Computed values

delta-titanium(II) hydride / GGA-PBE / volume: 7.2 Å3/atom [experiment: volume = 7.25 Å³/atom (diffraction)]
L12 TiRh₃ / GGA-PBEsol (remark: without LO-TO splitting) / maximum zone-center phonon frequency (no LO-TO splitting): 226 1/cm
sodium rhodium oxide NaRhO₂ (#166), in the CuRhO₂ lattice / PW91 (remark: doubtful: the gap is so narrow that the bands may be crossed or inverted) / calculated direct gap E_g,dir: 0.284 eV [experiment: unstrained NaRhO2 (R-3m): band gap = 1.8 eV (298 K, UV-vis diffuse reflectance)]
CrB-type nickel monoboride, (100) biaxial strain, ε = -3.6% / GGA-PBEsol / electronic density of states near the Fermi level (within about 0.2 eV): 0.308 states/eV per atom / ⟨v_F⟩: 4.201 10⁵ m/s / free-carrier plasma energy averaged over all directions: 4.874 eV / orientationally averaged ρλ figure of merit: 10.71 10⁻¹⁶ Ω m² / strain energy E_s: 28.67 meV atom⁻¹ / avg. in-plane stress (+ = tension): -17.61 GPa